Simulation summary

Q: What does WC give for InGa3N2As2 (Pm, monoclinic) (uniaxial [010] strain of +0.5%)?
A: The volume is 18.1 Å³ per atom.

Experiment gives Cu2P2O7 (C2/m) a volume of 10.91 Å³/atom (diffraction).
Q: What does PBEsol give for beta-copper(II) pyrophosphate (C2/m, monoclinic)?
A: The volume is 11.1 Å³ per atom.

Task: estimate the rev-vdW-DF2 result for HfWS4 (C2/m).
Answer: volume 19.5 Å³ per atom

Q: What does optB88-vdW give for Cu4BN2Cl (P4/mmm, tetragonal)?
A: The volume is 12.7 Å³ per atom.

In the lab, YAlO3 (P63/mmc) shows a volume of 12.34 Å³/atom (diffraction).
Task: estimate the r2SCAN result for yttrium orthoaluminate (R-3c, rhombohedral).
Answer: volume 10.1 Å³ per atom

Q: What does PET-MAD-S 1.6 (machine-learned potential) give for InGa2Al3As6 (Cm, monoclinic)?
A: The volume is 23.7 Å³ per atom.

Task: estimate the PET-MAD-S 1.6 (machine-learned potential) result for C7Si (P3m1, trigonal).
Answer: volume 6.8 Å³ per atom

Q: What does GFN1-xTB (tight binding) give for ordered Sn0.2Si0.3Ge0.5 (R3m, rhombohedral)?
A: The volume is 25.0 Å³ per atom.

Task: estimate the PBE result for NiAs2O6 (P-31m, trigonal).
Answer: volume 10.2 Å³ per atom

Q: What does PET-MAD-S 1.6+D3(BJ) (machine-learned potential) give for PbHgS2 (R3m, rhombohedral)?
A: The volume is 23.7 Å³ per atom.

When CoSi2 (Fm-3m) is measured, the volume is 12.87 Å³/atom (diffraction).
Task: estimate the PBEsol result for fluorite-type CoSi2 (Fm-3m).
Answer: volume 12.5 Å³ per atom

Q: What does MS2 give for D022 NbAl3 (I4/mmm) (+2.25% biaxial strain in the (001) plane)?
A: The volume is 16.4 Å³ per atom.

Task: estimate the PET-MAD-S 1.6 (machine-learned potential) result for K2WAgBr6 (Fm-3m, cubic) (pressure: 1 GPa).
Answer: volume 30.1 Å³ per atom

Measurements on PbS (Fm-3m) find a volume of 26.15 Å³/atom (diffraction).
Task: estimate the PBE result for galena (lead(II) sulfide) (Fm-3m, cubic).
Answer: volume 27.0 Å³ per atom

Task: estimate the PBE+D3(BJ) result for Mo4Se3Te5 (Pm).
Answer: volume 22.8 Å³ per atom

Q: What does GFN1-xTB (tight binding) give for CuAu-ordered Ga2PAs (P-4m2)?
A: The volume is 23.2 Å³ per atom.